rhombohedral Cd₂AlBiO₆ (R3); PBE0+SOC; volume: 11.6 Å³ per atom
tetragonal Al₄GeAs₂Se (I-42m); PBEsol; bulk modulus: 66 GPa
tetragonal PdNiCuGa (I-4m2); rMS-RPBEl; volume: 12.6 Å³ per atom
tetragonal CrCu₅ (P4/mmm); MS-B86bl (remark: not the ground state; doubtful); density of states within about 0.2 eV of the Fermi level: 0.529 states/eV per atom
triclinic ordered Ag₂ZnSiSe₁.₅S₂.₅ (P1); r2SCAN; mean electron effective mass: 0.19 electron masses
tetragonal HfZrMoCo (P4mm); MACE-MPA-0 (machine-learned potential); shear modulus (Hill average): 55.69 GPa; Young's modulus (Hill average): 149.3 GPa; elastic constant C11: 269.2 GPa; elastic constant C12: 127.1 GPa; elastic constant C13: 90.66 GPa; elastic constant C33: 254.6 GPa
hexagonal Ba₂AgCuSb₂ (P-6m2); HSE06; formation energy: -0.89 eV per atom
rhombohedral ZnSiO₃ (R3c); r²SCAN+D3(BJ)-ATM; static dielectric constant: 24.8
orthorhombic CsAuO (Cmcm); r2SCAN (remark: doubtful: two programs disagree under PBEsol); long-wavelength refractive index (mean over directions): 1.860
tetragonal ordered Cd₀.₅Hg₀.₅Sn₀.₅Ge₀.₅As₂ (I-4); HSE06; volume: 26.9 Å³ per atom
rhombohedral Pt₃Au₂ (R-3m); HSE06; density of states within about 0.2 eV of the Fermi level: 0.701 states/eV per atom
delta′-Ti2N (I41/amd), +1% biaxial strain in the (001) plane; PET-OMat-S (machine-learned potential); lowest optical phonon at the zone centre (negative if imaginary): 201.3 cm⁻¹
Sc3In2GaN6 (P-3m1); PBEsol; long-wavelength refractive index (mean over directions): 3.018; birefringence (extraordinary less ordinary index): -0.072
Al2PAsO8 (Cmmm); PBEsol; formation energy: -2.25 eV per atom
monoclinic Ca₂Sn₃O₈ (C2/m), ε_[010] = +2%, uniaxial; PBEsol (remark: without LO-TO splitting); highest zone-center phonon frequency: 602 cm⁻¹
Ba2AuAl2 (R-3m); MACE-MPA-0 (machine-learned potential); lowest optical phonon at the zone centre (negative if imaginary): 30.82 cm⁻¹
rhombohedral LiAgTaNbO₆ (R3); r2SCAN (remark: doubtful); hole mass (harmonic mean over directions): 1.926 m_e
tetragonal Sr₂CaAu (P4mm); PBEsol+D3(BJ); density of states within about 0.2 eV of the Fermi level: 0.896 states/eV per atom
rhombohedral BaMg₂As₂O₈ (R-3), pressure: 3 GPa; DD-r²SCANH; calculated band gap: 7.65 eV
tetragonal CuGaSnTe₄ (I-4); vdW-DF-cx (remark: doubtful: it includes the strain energy of another functional's geometry); formation energy: -0.15 eV per atom
monoclinic K₄H₂ClBr (P2/m), biaxially strained by -3% in the (001) plane; PBEsol+D3; calculated band gap: 3.68 eV
AlZr3 (P-6m2); WC; volume: 21.3 Å³ per atom [experiment: AlZr3 (Pm-3m): volume 21.18 Å³/atom (diffraction)]
monoclinic La₂Zn₃Al (Cm); HSE06; volume: 23.1 Å³ per atom
cubic Be₅Co (F-43m); LDA; calculated band gap: 0.00 eV
Au2CuAg2Sn (R3m); PET-MAD-S 1.6 (machine-learned potential); lowest optical phonon at the zone centre (negative if imaginary): 18.39 cm⁻¹
tetragonal SrTiN₂ (I-42d); r²SCAN+D3(BJ)-ATM; calculated band gap: 2.91 eV [experiment: SrTiN2 (P4/nmm): band gap 1.63 eV (polycrystal, optical absorption edge)]
tetragonal ordered NaMgSb₀.₅As₀.₅ (P4/nmm), (2,2) superlattice; PET-OMat-S (machine-learned potential); bulk modulus: 29 GPa
monoclinic V₂Ga₃ (C2/m), lattice parameters set to V₂Al₃ values; HSE06; density of states within about 0.2 eV of the Fermi level: 0.240 states/eV per atom
trigonal RuCu₄Al₃ (P3m1); PBEsol; bulk modulus: 142 GPa
monoclinic ordered CuBS₀.₅Te₁.₅ (C2); r2SCAN; mean electron effective mass: 0.40 electron masses
tetragonal Ba₄CdTe₅ (I4/mmm), lattice parameters set to Ba₄SrTe₅ values; r2SCAN; lowest optical phonon at the zone centre (negative if imaginary): -86.17 cm⁻¹
tetragonal Zr₂RhHg (P4/mmm); optB86b-vdW (remark: doubtful: it relaxed to a cell whose proportions differ from the given one's by over 8%); lowest optical phonon at the zone centre (negative if imaginary): 78.68 cm⁻¹